{"compound": "strontium titanium oxide", "space_group": "R-3c", "method": "HSE06", "calculated electronic band gap [eV]": 3.4, "experiment": "SrTiO3 (perovskite): band gap = 3.2 eV (indirect, approximate)"}
{"compound": "Lu2(NO2)Cl5", "space_group": "Cm", "method": "HSE06", "calculated electronic band gap [eV]": 4.3}
{"compound": "SrAlGe", "space_group": "P-6m2", "method": "r2SCAN", "calculated electronic band gap [eV]": 0.0, "experiment": "band gap = 0 eV (a metal, no gap)"}
{"compound": "InBO₂", "space_group": "R-3m", "method": "HSE06", "calculated electronic band gap [eV]": 1.2}
{"compound": "KBeBO₃", "space_group": "P2₁", "method": "r²SCAN+rVV10", "calculated electronic band gap [eV]": 5.5}
{"compound": "Li₂HgI₄", "space_group": "P-4m2", "method": "HSE06", "calculated electronic band gap [eV]": 2.7}
{"compound": "Ga₃IrS₃", "space_group": "Cm", "method": "HSE06", "calculated electronic band gap [eV]": 2.6}
{"compound": "CaLu₂H₄O₂", "space_group": "Imm2", "method": "DD-r²SCANH with spin-orbit coupling", "calculated electronic band gap [eV]": 4.4}